DFT results

At the r2SCAN+rVV10 level, LiSb$_{3}$O$_{4}$Cl$_{2}$ (Amm2) shows a harmonic mean of the directional hole effective masses of 0.837 m₀.
According to PET-MAD-S 1.6 (machine-learned potential), SrMg$_{2}$Pt (R3m) has a lowest zone-center optical phonon frequency (negative if imaginary) of 75.42 1/cm.
According to r²SCAN, the (100) TiVC surface (I$\bar{4}$m2) (4.1 Å thick film) (remark: doubtful: the gap is so narrow that the bands may be crossed or inverted) has a calculated minimum direct band gap of 0.173 eV.
According to r²SCAN, a neutral Te vacancy in Zr$_{2}$BTe (P6$_{3}$/mmc) (32-site supercell) has an average outward displacement of the defect's nearest neighbors of -0.013 Å and a largest host-atom relaxation distance of 0.061 Å.
At the HSE06 level, a neutral Ga vacancy in defect stannite ZnGa$_{2}$Se$_{4}$ (35-site supercell) shows a calculated width of the largest electronic gap close to E$_{F}$ of 1.141 eV, a net μ$_{spin}$ per cell of 3 μ_B and a largest atomic spin magnetic moment of 0.413 μ_B. Experiment gives undoped ZnGa2Se4 (defective stannite, I-42m) a band gap of 2.32 eV (single crystal, 298 K, optical absorption).
At the PET-OMAD-S (machine-learned potential) level, Ti$_{2}$PdGe$_{2}$ (P4/mbm) shows a cell volume per atom of 15.4 A^3/atom.
According to r²SCAN, a neutral C interstitial in FeRh2S4 (I41/amd) (28-atom cell) has a density of states N(E) averaged over approximately E$_{F}$ ± 0.4 eV of 0.547 states/eV per atom.
At the rev-vdW-DF2 level, V4Rh (C2/m) (remark: doubtful: it includes the strain energy of another functional's geometry) shows a formation energy of -0.23 eV atom⁻¹.
According to r²SCAN, the (100) surface of HfTa2Ge2 (P4/mbm) (6.9 Å film) has an average nearest-neighbour interatomic distance of 2.659 Å, a slab thickness d between the centres of the outermost atoms of 5.539 Å and a smallest interatomic separation of 2.609 Å.
At the r²SCAN level, the (010) MnCr$_{2}$TaO$_{8}$ surface (Cmmm) (9.6 Å thick film) (remark: not the ground state) shows an E$_{surf}$ of 0.97 J/m².
At the PBEsol level, Au replacing Si in ZrNi$_{2}$Si$_{2}$ (I4/mmm) (1 out of 10) shows a density of states N(E) averaged over approximately E$_{F}$ ± 0.4 eV of 0.656 states/eV per atom.
At the LDA level, an ultrathin sheet of ScTl$_{5}$S$_{4}$ (C2/m) (layer count 2) shows a conduction-band effective mass of 0.36 m₀.
At the HSE06 level, the (11$\bar{2}$0) Ru$_{2}$CoNi surface (P$\bar{6}$m2) (3.9 Å thick film) shows a net spin moment of 1.43 Bohr magnetons per atom.
According to PBEsol+DMFT, the (110) CoPt$_{8}$ surface (I4/mmm) (5.8 Å thick film) has a largest paramagnetic-state d-shell local moment at long times of 1.812 μ_B and a max. instantaneous d moment of 2.014 μ_B.
According to HSE06, the (10$\bar{1}$1) V$_{2}$Pd$_{2}$C surface (R$\bar{3}$m) (4.9 Å thick film) has a density of states N(E) averaged over approximately E$_{F}$ ± 0.2 eV of 0.518 states/eV per atom.
According to LDA, a neutral C vacancy in Hf$_{2}$ZnC (R$\bar{3}$m) (28-site supercell) has a density of states N(E) averaged over approximately E$_{F}$ ± 0.4 eV of 0.473 states/eV per atom.
At the r²SCAN level, a neutral Gd vacancy (site 2 of 2) in Gd$_{2}$ZnO$_{4}$ (C2/m) (28-site supercell, all Δμ = 0 relative to the elemental phases) (remark: doubtful: the cell isn't fully relaxed) shows an energy of formation of 13.94 eV.
According to r²SCAN, the (010) In$_{3}$Ga$_{2}$PAs$_{4}$ surface (Cm) (4.2 Å thick film) has an E$_{surf}$ of 0.51 J/m².
At the PBEsol+DMFT level, a neutral Te vacancy (site 3 of 4) in Mo3VSe4Te4 (P3m1) (36-atom cell) shows a largest paramagnetic-state d-shell local moment at long times of 0.696 μ_B and a max. instantaneous d moment of 1.946 μ_B.
At the HSE06 level, the (100) YMnGe surface (P4/nmm) (11.8 Å thick film) shows a density of states N(E) averaged over approximately E$_{F}$ ± 0.2 eV of 0.382 states/eV per atom, a spin polarization near the Fermi level of -39.29 % and a largest atomic spin magnetic moment of 3.930 μ_B.
According to WC, Pb replacing Al (site 2 of 3) in Ti$_{2}$CuAl$_{3}$ (P3m1) (dopant: Pb, 16.7%) has a density of states N(E) averaged over approximately E$_{F}$ ± 0.4 eV of 0.792 states/eV per atom.
At the HSE06 level, HCoOCl (P6$_{3}$mc) shows a calculated energy gap of 4.42 eV.
According to PBEsol, the (11$\bar{2}$0) PtPd$_{3}$ surface (P$\bar{6}$m2) (6.8 Å thick film) has an E$_{surf}$ of 2.03 J/m².
According to HSE06, a neutral Te vacancy (site 1 of 3) in Cd$_{4}$STe$_{3}$ (R3m) (32-site supercell, all Δμ = 0 relative to the elemental phases) (remark: doubtful: it includes the strain energy of another functional's geometry) has an energy of formation of 3.01 eV.
According to PBEsol, the (010) surface of Ca3Ir2Ge4 (C2/m) (8.6 Å film) has a vacuum work function of 3.98 eV.
According to r2SCAN+D3(BJ), Zr$_{2}$TiN (P6$_{3}$/mmc) has a calculated energy gap of 0.00 eV.
At the r²SCAN level, ordered Cu2Hf0.5Zr0.5Te3 (Cm, no. 8) (remark: doubtful: it includes the strain energy of another functional's geometry) shows a mixing enthalpy with respect to C2/m Cu$_{2}$HfTe$_{3}$ and C2/m Cu$_{2}$ZrTe$_{3}$ of 0.167 meV atom⁻¹.
At the r²SCAN level, Hf replacing Zr (site 1 of 2) in Zr$_{3}$Ti$_{2}$N$_{5}$ (C2/m) (1 out of 15) shows a unit cell dimension a of 5.467 Å, a unit-cell parameter b of 15.73 Å, a unit-cell parameter c of 3.145 Å, a mean dopant-site bond length (CN = 6) of 2.221 Å and a lattice volume change on a per-atom basis of -0.164 %.
At the HSE12 level, the (11$\bar{2}$0) ScAlN$_{2}$ surface (P3m1) (5.0 Å thick film) shows a calculated minimum direct band gap of 3.139 eV.
According to r²SCAN, Mn$_{2}$Pt$_{3}$Ni$_{5}$ (P4/mmm) (remark: doubtful) has a formation energy of -0.17 eV atom⁻¹.
According to r²SCAN, the (110) Hf$_{3}$Cu surface (P4/mmm) (11.0 Å thick film) has an average nearest-neighbour interatomic distance of 2.792 Å, a slab thickness d between the centres of the outermost atoms of 8.783 Å and a smallest interatomic separation of 2.679 Å.
At the HSEsol level, Pt$_{10}$PbGeP$_{2}$ (I4/mmm) shows a calculated energy gap of 0.00 eV.